Calculated properties

| crystal | symmetry | case | method | remark | result | lab value |
|---|---|---|---|---|---|---|
| GaY2N3 | #8 | - | DFT (PBE) | - | mean atomic volume 15.9 Å3/atom | - |
| Mg3CO | #67 | under 8 GPa | DFT (PBE) | - | distance from oxygen to the furthest atom in its first coordination sphere 2.296 Å; change in cell volume -8.708 % | - |
| MoZrN2 | #166 | - | PET-OMat-S (machine-learned potential) | - | formation energy from the elements -1.00 eV/atom | - |
| WTa3S8 | #44 | -1.2% (010) biaxial strain | DFT-LDA | - | mean atomic volume 17.0 Å3/atom | - |
| RhNiAs | P4/nmm | - | DFT (PBEsol) | - | DOS near EF (about ±0.2 eV) 0.162 states/eV per atom | - |
| Sn4Ge2SeTe5 | P3m1 | +3% biaxial strain in the (0001) plane, other dimensions held | SevenNet-0 (machine-learned potential) | - | ΔE vs. the undeformed cell 11.48 meV atom⁻¹; mean biaxial stress (tension positive) 1.843 GPa | - |
| Ga4Rh6YLa | #191 | - | rev-vdW-DF2 | without LO-TO splitting | highest Γ-point phonon frequency 313 cm-1 | - |
| Ru9WTa2 | #123 | -1% (001) biaxial strain | SevenNet-0 (machine-learned potential) | - | mean atomic volume 14.8 Å3/atom | - |
| Hf3SrBa2O9 | #123 | - | PW91 | - | calculated energy band gap 3.54 eV | - |
| zinc-blende cadmium telluride | #216 | (110)-plane biaxial strain: +1%, cell clamped out of plane | Stillinger-Weber (force field) | without LO-TO splitting | highest Γ-point phonon frequency 167 cm-1 | unstrained CdTe (F-43m): highest zone-centre phonon = 141 cm⁻¹ (Raman scattering) |
| CdI2-type hafnium disulfide | - | +3% (0001) biaxial strain | PBE+D3(BJ) | doubtful | CBM effective mass 0.74 m_0 | - |
| Ni3Pd4 | #166 | +2% (0001) biaxial strain | MEAM (force field) | - | mean atomic volume 13.7 Å3/atom | - |
| CaIrO3-type Ga2O3 | Cmcm | - | HSE06@PBE | - | calculated energy band gap 3.09 eV | Ga2O3 (C2/m): band gap = 4.98 eV |
| Ga2NAs | #156 | +2.4% (0001) biaxial strain | DFT (PBEsol) | - | unit cell dimension a 3.657 Å; unit cell dimension c 5.955 Å; density 5.499 g/cm^3; average distance from each atom to its closest neighbor 2.106 Å; distance from nitrogen to the closest atom in its first coordination shell 1.948 Å; distance from nitrogen to the furthest atom in its first coordination sphere 2.168 Å | - |
| ReAuO4 | #88 | - | DFT (PBE) | doubtful | CBM effective mass 0.91 m_0 | - |
| Ni3PdGe2Si2 | #6 | -1% (001) biaxial strain | DFT (PBE) | - | distance from silicon to the furthest atom in its first coordination sphere 2.832 Å; ε⊥ (normal to the (001) plane) 1.145 % | - |
| YSc2N3 | I4/mmm | +1.6% biaxial strain in the (001) plane | HSEsol | - | calculated energy band gap 0.96 eV | - |
| In2Ni3 | #166 | shear strain of +2.4% between the [11-20] and [1-100] directions | DFT (PBE) | - | DOS near EF (about ±0.2 eV) 0.509 states/eV per atom; ΔE vs. the undeformed cell 1.405 meV atom⁻¹; τ_shear 1.200 GPa | - |
| Al2Hf5C3 | #166 | - | PET-OMAD-S (machine-learned potential) | - | mean atomic volume 15.5 Å3/atom | - |
| Mg5ZnS6 | Cmmm | - | HSE06@PBE | - | calculated direct band gap 2.509 eV | - |
| EuLaO3 | #156 | - | PBEsol0 | - | net magnetization 1.20 μ_B/atom | - |
| Mo3HfTe8 | #6 | - | rVV10 | - | mean Hf-site bond distance (CN = 8) 2.950 Å | - |
| Sn3S2Se4 | #8 | - | DFT-LDA | doubtful: it includes the strain energy of another functional's geometry | total energy minus that of the C2/m configuration in which 56% of pairs are unlike 2.715 meV atom⁻¹ | - |
| Na2PO8F | #143 | - | DFT (PBEsol) | doubtful | DOS near EF (about ±0.4 eV) 0.818 states/eV per atom | - |